Al2 Ca1 Ge1 Pd1 (space group I4mm) by HSE06 → cell volume per atom 19.0 Å³/atom
Bi1 In2 O8 Sb1 (space group Immm) by MACE-MPA-0 (machine-learned potential) → cell volume per atom 13.4 Å³/atom
Ni1 Pt2 (space group P-3m1) by r2SCAN → cell volume per atom 14.2 Å³/atom
SnTeS4 (space group P2/m) by HSE06+D3 → cell volume per atom 24.2 Å³/atom
MgHg3S4 (space group R3m), +1.6% biaxial strain in the (0001) plane by AM05 → cell volume per atom 25.4 Å³/atom
modified spinel Mg2SiO4, +1.2% biaxial strain parallel to (001) by rigid-ion Morse (force field) → cell volume per atom 10.0 Å³/atom [measured: unstrained Mg2SiO4 (Imma): volume = 9.63 Å³/atom (diffraction)]
Al1 C2 Te1 Ti4 (space group P-6m2) by r2SCAN → cell volume per atom 14.6 Å³/atom
laitakarite (Bi4Se3) (space group R-3m), +2% biaxial strain parallel to (10-10) by rVV10 → cell volume per atom 32.5 Å³/atom [measured: unstrained Bi4Se3 (R-3m): volume = 30.08 Å³/atom (diffraction)]
C6 F8 O4 (space group P-1), pressure: 3 GPa by r2SCAN+D3(BJ) → cell volume per atom 10.2 Å³/atom
Li3 S4 Sb1 (space group I4/mmm), pressure: 1.5 GPa by SevenNet-l3i5 (machine-learned potential) → cell volume per atom 17.4 Å³/atom
B2 C1 Rh2 Y1 (space group I4/mmm), pressure: 20 GPa by TM → cell volume per atom 11.2 Å³/atom
Au6 V1 Zn1 (space group P4/mmm) by PBEsol → cell volume per atom 16.6 Å³/atom
312 MAX phase Hf3SnC2 by BEEF-vdW → cell volume per atom 15.9 Å³/atom
YZnGa (space group Imm2) by PBEsol → cell volume per atom 19.3 Å³/atom
Al1 In3 O8 Zn2 (space group R-3m) by r2SCAN → cell volume per atom 11.9 Å³/atom
Al4 Co1 Cu1 Ti2 (space group R-3m), -1% biaxial strain parallel to (11-20) by r2SCAN → cell volume per atom 13.9 Å³/atom
Au3 Mn1 Ti4 (space group P4/mmm) by r2SCAN → cell volume per atom 16.0 Å³/atom
Ce2 Pt4 Sn3 Zn1 (space group P-4m2) by PET-OMat-S (machine-learned potential) → cell volume per atom 22.1 Å³/atom
Ga2 Lu1 O6 Sc1 (space group P-3) by PBEsol → cell volume per atom 11.3 Å³/atom
La4 Sn3 (space group R-3) by HISS → cell volume per atom 34.1 Å³/atom
Pt3 Si3 Ti2 Zr1 (space group P3m1) by PET-OMat-S+D3(BJ) (machine-learned potential) → cell volume per atom 17.2 Å³/atom
Ta3 W4 (space group I4/mmm) by PET-OMat-S (machine-learned potential) → cell volume per atom 16.9 Å³/atom
HfZrSn2S8 (space group C2/m), +1.2% biaxial strain in the (001) plane by r2SCAN → cell volume per atom 24.1 Å³/atom
Cu2 Ge1 Se4 Zn1 (space group I-4) by r2SCAN → cell volume per atom 21.8 Å³/atom [measured: Cu2 Ge1 Se4 Zn1 (I-42m): volume = 21.73 Å³/atom (diffraction)]